1. PbZn3SeTe3 [Amm2]: DFT (LDA) calculated energy band gap 0.9 eV
2. cubic Cs$_2$NaRuC$_6$N$_6$ [Fm$\bar{3}$m]: DFT-PBEsol calculated energy band gap 0.0 eV
3. orthorhombic ordered InP$_{0.25}$As$_{0.75}$ [Amm2]: optB88-vdW calculated energy band gap 0.0 eV
4. cubic Ti-Ir-Ga compound TiIr$_2$Ga [Fm$\bar{3}$m]: DFT-r2SCAN calculated energy band gap 0.0 eV
5. hexagonal Ba-Pd compound BaPd$_5$ [P6/mmm]: LDA (VWN) calculated energy band gap 0.0 eV
6. Ba3In2O6 [I4/mmm]: DFT-HSE06 calculated energy band gap 2.1 eV; vs experiment: band gap = 2.8 eV (tetragonal, powder)
7. monoclinic C$_6$H$_3$F$_3$ [C2/c]: r2SCAN+D3(BJ) calculated energy band gap 4.7 eV
8. tetragonal gadolinium niobate [I4$_1$/a]: DFT-HSE06 calculated energy band gap 5.5 eV; vs experiment: GdNbO4 (C2/c): optical gap = 4.93 eV (from a fit that allows for excitons, at an unstated temperature, by diffuse reflectance, on a powder)
9. trigonal Li$_2$TeCl$_6$ [P$\bar{3}$1m], +3% uniaxial strain along [1-100]: rev-vdW-DF2 calculated energy band gap 2.6 eV
10. IrIn2 [Fddd]: BEEF-vdW calculated energy band gap 0.0 eV
11. rhombohedral Ba$_6$Re$_2$N$_6$O [R$\bar{3}$]: DFT-HSE06 calculated energy band gap 0.0 eV
12. YRu2Cd3 [P6/mmm], at 10 GPa: DFT-HSE06 calculated energy band gap 0.0 eV
13. tetragonal K-Hg-Bi compound KHg$_4$Bi$_3$ [P4/mmm], -4.5% biaxial strain in the (001) plane: DFT-HSE06 calculated energy band gap 0.0 eV
14. monoclinic Pt-Ag-Sn compound PtAg$_2$Sn$_4$ [C2/m]: DFT-HSE06 calculated energy band gap 0.0 eV
15. trigonal Ga$_2$Al$_2$PAs$_3$ [P3m1]: HISS calculated energy band gap 2.1 eV
16. hexagonal rubidium hexafluorouranate(IV) [P$\bar{6}$2m]: HISS calculated energy band gap 5.3 eV